DFT results

Task: estimate the MACE-MPA-0 (machine-learned potential) result for Ga3Li in Pm-3m, No. 221 (at the lattice parameters of LuGa3).
Answer: isotropic aggregate VP 2.907 km s⁻¹, shear sound speed (polycrystalline) 1.450 km s⁻¹ and elastic Debye temperature θD 182.7 K

Q: What does PET-OMat-S (machine-learned potential) give for MnAl2 in Fm-3m, No. 225?
A: The isotropic aggregate VP is 6.406 km s⁻¹, the shear sound speed (polycrystalline) is 3.470 km s⁻¹ and the elastic Debye temperature θD is 446.3 K.

Task: estimate the SevenNet-l3i5 (machine-learned potential) result for Au.
Answer: isotropic aggregate VP 2.904 km s⁻¹, shear sound speed (polycrystalline) 0.739 km s⁻¹ and elastic Debye temperature θD 95.60 K
In experiments on it, the longitudinal speed of sound is 3240 m/s (293 K, hard drawn), the transverse speed of sound is 1200 m/s, or 1.2 km/s (293 K, hard-drawn) and the Debye temperature is 165 K (compiled low-temperature limit).

Task: estimate the r2SCAN meta-GGA result for AuPt in P-6m2, No. 187.
Answer: isotropic aggregate VP 3.709 km s⁻¹, shear sound speed (polycrystalline) 1.576 km s⁻¹ and elastic Debye temperature θD 208.7 K

Task: estimate the PET-MAD-S 1.6 (machine-learned potential) result for RuRhAl2 in Fm-3m (on the lattice of RuCoAl2).
Answer: isotropic aggregate VP 7.259 km s⁻¹, shear sound speed (polycrystalline) 4.021 km s⁻¹ and elastic Debye temperature θD 577.3 K

Task: estimate the MACE-MPA-0 (machine-learned potential) result for InIr3 in Pm-3m, No. 221.
Answer: isotropic aggregate VP 4.568 km s⁻¹, shear sound speed (polycrystalline) 2.329 km s⁻¹ and elastic Debye temperature θD 309.6 K

Task: estimate the MACE-MPA-0 (machine-learned potential) result for ZnLiN in F-43m, No. 216.
Answer: isotropic aggregate VP 6.858 km s⁻¹, shear sound speed (polycrystalline) 4.077 km s⁻¹ and elastic Debye temperature θD 627.1 K

Task: estimate the MACE-MPA-0 (machine-learned potential) result for cubic ZrMnF6 in Fm-3m, No. 225.
Answer: isotropic aggregate VP 6.263 km s⁻¹, shear sound speed (polycrystalline) 2.914 km s⁻¹ and elastic Debye temperature θD 370.9 K

Task: estimate the PET-MAD-S 1.6 (machine-learned potential) result for B2 AgSc.
Answer: isotropic aggregate VP 4.454 km s⁻¹, shear sound speed (polycrystalline) 2.380 km s⁻¹ and elastic Debye temperature θD 291.4 K

Task: estimate the PET-MAD-S 1.6 (machine-learned potential) result for sulvanite-type NbCu3S4.
Answer: isotropic aggregate VP 4.299 km s⁻¹, shear sound speed (polycrystalline) 2.555 km s⁻¹ and elastic Debye temperature θD 306.4 K

Task: estimate the DFT (PBE) result for La4SbAs3 in Pm-3m (remark: doubtful).
Answer: isotropic aggregate VP 4.295 km s⁻¹, shear sound speed (polycrystalline) 2.477 km s⁻¹ and elastic Debye temperature θD 260.4 K

Task: estimate the PET-OMAD-S (machine-learned potential) result for Li2O in Fm-3m.
Answer: isotropic aggregate VP 9.129 km s⁻¹, shear sound speed (polycrystalline) 5.807 km s⁻¹ and elastic Debye temperature θD 950.3 K

Q: What does PET-OMAD-S (machine-learned potential) give for ZrC in Fm-3m (on the lattice of TaC)?
A: The isotropic aggregate VP is 9.411 km s⁻¹, the shear sound speed (polycrystalline) is 5.160 km s⁻¹ and the elastic Debye temperature θD is 771.5 K.
As measured, unstrained ZrC (NaCl type, Fm-3m) has a Debye temperature of 649 K (calorimetric).

Q: What does MACE-MPA-0 (machine-learned potential) give for OsTiTe in F-43m, No. 216?
A: The isotropic aggregate VP is 4.944 km s⁻¹, the shear sound speed (polycrystalline) is 2.226 km s⁻¹ and the elastic Debye temperature θD is 278.4 K.

Q: What does PET-MAD-S 1.6 (machine-learned potential) give for B2 RhMg?
A: The isotropic aggregate VP is 5.361 km s⁻¹, the shear sound speed (polycrystalline) is 3.105 km s⁻¹ and the elastic Debye temperature θD is 418.8 K.

Task: estimate the MACE-MPA-0 (machine-learned potential) result for γ-VH2 in Fm-3m.
Answer: isotropic aggregate VP 7.956 km s⁻¹, shear sound speed (polycrystalline) 3.990 km s⁻¹ and elastic Debye temperature θD 724.2 K

Q: What does DFT-LDA give for ordered Sn0.125Si0.875 in P-43m, No. 215 (at the lattice parameters of Si7Ge)?
A: The isotropic aggregate VP is 7.555 km s⁻¹, the shear sound speed (polycrystalline) is 4.199 km s⁻¹ and the elastic Debye temperature θD is 514.6 K.

Q: What does PET-MAD-S 1.6 (machine-learned potential) give for cubic PbCsF3?
A: The isotropic aggregate VP is 3.347 km s⁻¹, the shear sound speed (polycrystalline) is 1.691 km s⁻¹ and the elastic Debye temperature θD is 199.8 K.

Q: What does DFT-LDA give for rock-salt ScN in Fm-3m?
A: The isotropic aggregate VP is 10.22 km s⁻¹, the shear sound speed (polycrystalline) is 6.309 km s⁻¹ and the elastic Debye temperature θD is 934.7 K.
In the lab, ScN (Fm-3m) shows a Debye temperature of 721 K.

Q: What does rSCAN give for cubic antiperovskite PbSr3O?
A: The isotropic aggregate VP is 4.010 km s⁻¹, the shear sound speed (polycrystalline) is 2.483 km s⁻¹ and the elastic Debye temperature θD is 269.5 K.

Task: estimate the r2SCAN meta-GGA result for hcp Ag in P63/mmc (started as hcp).
Answer: isotropic aggregate VP 3.787 km s⁻¹, shear sound speed (polycrystalline) 1.732 km s⁻¹ and elastic Debye temperature θD 224.6 K
Experiment gives Ag (Fm-3m) a transverse speed of sound of 1610 m/s, or 1.61 km/s (298 K). Experiment gives Ag (fcc, Fm-3m) a Debye temperature of 225 K. Experiment gives Ag (phase not stated) a longitudinal speed of sound of 3.65 km/s (bulk (plate) velocity).

Task: estimate the PET-MAD-S 1.6 (machine-learned potential) result for NbN in Fm-3m.
Answer: isotropic aggregate VP 6.527 km s⁻¹, shear sound speed (polycrystalline) 3.008 km s⁻¹ and elastic Debye temperature θD 456.6 K
Experimentally, NbN (Fm-3m) has a Debye temperature of 363 K (calorimetric, heat capacity). Experimentally, NbN (hexagonal epsilon-NbN, P63/mmc) has a longitudinal speed of sound of 8.77 km/s (ceramic, 300 K, ultrasonic interferometry) and a transverse speed of sound of 4.91 km/s (ceramic, 300 K, ultrasonic interferometry).

Task: estimate the LDA+SOC result for RuVSb in F-43m, No. 216 (at the lattice parameters of NbRuSb).
Answer: isotropic aggregate VP 4.772 km s⁻¹, shear sound speed (polycrystalline) 2.248 km s⁻¹ and elastic Debye temperature θD 283.4 K

Task: estimate the MACE-MPA-0 (machine-learned potential) result for ZnY in Pm-3m, No. 221 (at the lattice parameters of LaZn).
Answer: isotropic aggregate VP 3.496 km s⁻¹, shear sound speed (polycrystalline) 2.121 km s⁻¹ and elastic Debye temperature θD 233.7 K
In the lab, ZnY (Pm-3m) shows a Debye temperature of 307 K (from the elastic constants, on a single crystal).